Computed values

Compound, Symmetry, System, Functional, Remark, Result, expt.
barium strontium titanium oxide Ba2SrTi3O9, Amm2, -, GGA-PBE, -, electron effective mass 0.82 m_e, -
Ir-Ni-Cu compound IrNi2Cu, Pmmm, -, GGA-PBE, -, density of states within about 0.4 eV of the Fermi level 1.355 states/eV per atom; spin polarisation near the Fermi level -6.06 %; largest spin moment on one atom 0.173 μB, -
Gd-Pt-Ga compound Gd6Pt2Ga, Immm, -, PBE+U, -, largest spin moment on one atom 7.020 μB, -
Au2VCS, P-6m2, using the Tl2VCS cell parameters, GGA-PBE, -, density of states within about 0.2 eV of the Fermi level 0.951 states/eV per atom, -
ordered MoSe1.5Te0.5, P3m1, "biaxial ε∥ = -0.5%, (0001) plane", DFT-LDA, -, electron effective mass 0.50 m_e, -
ordered Ga0.5Al0.5Sb, R3m, -, PET-OMat-S (machine-learned potential), -, energy relative to the P-4m2 order -0.728 meV/atom, -
GeIn2Te4, R3m, -, rev-vdW-DF2, -, volume 30.0 Å³/atom, -
WMo, R-3m, -, SevenNet-0 (machine-learned potential), -, energy relative to the Cmmm structure 138.3 meV/atom, -
Au3La, P4/mmm, -, PET-OMAD-S (machine-learned potential), -, elastic constant C11 107.9 GPa; elastic constant C12 123.0 GPa; elastic constant C13 125.0 GPa; elastic constant C33 149.9 GPa; elastic constant C44 18.47 GPa, -
B12GeC2, Cm, -, GGA-PBEsol, -, lattice constant a 8.898 Å; lattice constant b 5.700 Å; lattice constant c 5.577 Å; density 3.125 g/cm³; mean distance to the nearest neighbour 1.655 Å; β of the conventional cell 121.7 °, -
NaLiSbNbS6, R3, -, GGA-PBE, -, lattice constant a 6.367 Å; lattice constant c 21.75 Å; density 2.850 g/cm³; mean distance to the nearest neighbour 2.486 Å; shortest distance from S to its first shell of neighbours 2.360 Å; longest distance from S to its first shell of neighbours 2.961 Å, -
Nb2AlC MAX phase, P63/mmc, "+1.5% biaxial strain in the (0001) plane, other dimensions held", PET-OMat-S (machine-learned potential), -, "energy relative to the unstrained cell 6.988 meV/atom; mean in-plane stress, positive in tension 4.894 GPa", -
Zn5S2SeTe2, C2221, -, GGA-PBE, -, calculated band gap 0.97 eV, -
zirconium niobium titanium silicide ZrNbTi2Si4, Pmmm, -, BLYP, doubtful: it includes the strain energy of another functional's geometry, formation energy -0.20 eV/atom, -
Ga5NP4, R3m, -, MACE-MPA-0 (machine-learned potential), -, volume 19.0 Å³/atom, -
ordered Mg0.2Zn0.8O, C2/m, -, r²SCAN, -, lowest optical phonon at the zone centre (negative if imaginary) 126.9 cm⁻¹; mean electronic relative permittivity 4.343; long-wavelength refractive index (mean over directions) 2.084, -
L10 FeNi, P4/mmm, -1% uniaxial strain along [110], DFT-LDA, -, magnetic moment 1.47 μB/atom, "unstrained Fe0.5Ni0.5 (alloy, Fm-3m): saturation moment per atom 1.69 μB (experimental value quoted from Swartzendruber et al.)"
lanthanum lutetium oxide, R-3c, at 16 gigapascals, GGA-PBEsol, -, hole mass (harmonic mean over directions) 0.931 m_e, -
Suzuki-type Na6CdCl8, -, -, r2SCAN+D3(BJ), -, electron effective mass 0.51 m_e, -
SrSbSe2H, -, "atomically thin sheet, using the SrSbSe2F cell parameters", GGA-PBEsol, -, height between the outermost atoms 11.00 Å; mean distance from the H site to its 4 nearest neighbours 2.468 Å, -
Sn2CdSeTe2, P3m1, -, SevenNet-0 (machine-learned potential), -, shear modulus (Hill average) 14.30 GPa; Young's modulus (Hill average) 38.63 GPa; elastic constant C11 56.78 GPa; elastic constant C12 34.15 GPa; elastic constant C13 36.08 GPa; elastic constant C33 62.56 GPa, -
ruthenium platinum nickel silicide RuPtNiSi6, P3m1, -, PW91, -, volume 15.1 Å³/atom, -
K-Ag-Bi compound K2AgBi, Cmcm, uniaxially strained by -1.5% along [100], GGA-PBE, -, "hole mass (harmonic mean over directions) 1.263 m_e; energy relative to the unstrained cell 0.849 meV/atom; uniaxial stress, positive in tension -0.487 GPa", -
Ga3AsSb2, Cm, "chemically ordered, Cm", r²SCAN, doubtful: it includes the strain energy of another functional's geometry, energy relative to the Imm2 order 0.081 meV/atom, -